Calculated properties

Ni-Ru-Al compound NiRuAl$_2$ (P4/mmm) by PET-OMat-S (machine-learned potential) => formation energy -0.69 eV per atom
Nb-Ru-Al compound NbRu$_2$Al (P4/mmm) by PBE => formation energy -0.56 eV per atom
tungsten mononitride (WN) (P6$_3$/mmc) by vdW-DF => formation energy 0.01 eV per atom [experiment: WN (δ, WC-type, P-6m2): formation enthalpy = -24.5 kJ/mol (298 K)]
Au-Zn compound AuZn$_2$ (Fm-3m) by PBEsol => formation energy -0.10 eV per atom
Sr-Bi compound Sr$_2$Bi (I4/mmm) by LDA => formation energy -0.84 eV per atom
NbTa2VC4 (P4/mmm) by PBE => formation energy -0.56 eV per atom
Ag-Cu-Al compound AgCuAl (P3m1) by SevenNet-0 (machine-learned potential) => formation energy -0.06 eV per atom
TiZr$_3$N$_4$ (titanium zirconium nitride) (I4/mmm) by r2SCAN => formation energy -1.90 eV per atom
Al$_2$PAs (R-3m) by LDA => formation energy -0.32 eV per atom
RhGa3 (Pm-3m) by r2SCAN => formation energy -0.14 eV per atom [experiment: RhGa3 (P42/mnm): formation enthalpy = -179.6 kJ/mol (powder, high-temperature direct synthesis calorimetry)]
InTe (Fm-3m) by LDA => formation energy -0.30 eV per atom [experiment: InTe (I4/mcm): formation enthalpy = -17.2 kcal/mol (298 K)]
AgCu$_2$Sb (silver copper antimonide) (P-6m2) by PBE => formation energy 0.17 eV per atom